## triclinic Ag₂Mo₂O₇
DFT-HSE06 results
calculated largest E_g near the Fermi energy: 3.441 eV
calculated energy of the lowest unoccupied state relative to the highest occupied state: 3.441 eV
experiment: band gap 2.63 eV (diffuse reflectance)

## NaHCN₂ (space group Pbcm), neutral N-on-C antisite defect (N_C), simulation box of 40 atoms
HISS results
calculated largest E_g near the Fermi energy: 3.848 eV
calculated energy of the lowest unoccupied state relative to the highest occupied state: 3.848 eV
total magnetization of the cell: 1 Bohr magnetons
largest atomic spin magnetic moment: 0.297 Bohr magnetons

## In2Al3P5 (space group I-4m2)
DD-RSH-CAM results
calculated largest E_g near the Fermi energy: 2.193 eV
calculated energy of the lowest unoccupied state relative to the highest occupied state: 2.193 eV

## Cs2Ca2PAs (space group P4mm), Ag substituting for Ca, 1 in 8
DFT-HSE06 results
calculated largest E_g near the Fermi energy: 1.304 eV
calculated energy of the lowest unoccupied state relative to the highest occupied state: 0.371 eV
total magnetization of the cell: 1 Bohr magnetons
largest atomic spin magnetic moment: 0.142 Bohr magnetons

## AgTaO3 (space group R-3c)
DFT-PBEsol results
calculated largest E_g near the Fermi energy: 1.689 eV
calculated energy of the lowest unoccupied state relative to the highest occupied state: 1.689 eV

## HfPt₄S₂Se₈ (space group P3̄m1), neutral Li at an interstitial site (Liᵢ), simulation box of 45 atoms
HSE06+D3(BJ) results
calculated largest E_g near the Fermi energy: 0.496 eV
calculated energy of the lowest unoccupied state relative to the highest occupied state: 0.000 eV

## PbFCl-type YOCl, neutral vacancy on the Cl sublattice (V_Cl), simulation box of 24 atoms
DFT-HSE06 results
calculated largest E_g near the Fermi energy: 4.045 eV
calculated energy of the lowest unoccupied state relative to the highest occupied state: 0.935 eV
total magnetization of the cell: 1 Bohr magnetons
largest atomic spin magnetic moment: 0.063 Bohr magnetons

## Na₃Ba₃PBi₂ (space group P31m)
TASK results
calculated largest E_g near the Fermi energy: 1.833 eV
calculated energy of the lowest unoccupied state relative to the highest occupied state: 1.833 eV

## SnSi7C8 (space group Fmm2), P substituting for Si (site 1 of 3), 1 in 14
DFT-HSE06 results
calculated largest E_g near the Fermi energy: 2.115 eV
calculated energy of the lowest unoccupied state relative to the highest occupied state: 0.000 eV

## GaAl7As4Sb4 (space group R3m)
M05-2X results
calculated largest E_g near the Fermi energy: 3.217 eV
calculated energy of the lowest unoccupied state relative to the highest occupied state: 3.217 eV

## Y₄OsBr₄ (space group C2/c), Co at the Os position (Co_Os), 1 out of 4
DFT-HSE06 results
calculated largest E_g near the Fermi energy: 0.723 eV
calculated energy of the lowest unoccupied state relative to the highest occupied state: 0.723 eV
total magnetization of the cell: 1 Bohr magnetons
largest atomic spin magnetic moment: 1.972 Bohr magnetons

## CaPdO₃ (space group P6₃22), neutral Ca self-interstitial (Caᵢ), simulation box of 30 atoms
r2SCAN+SOC results
calculated largest E_g near the Fermi energy: 0.962 eV
calculated energy of the lowest unoccupied state relative to the highest occupied state: 0.000 eV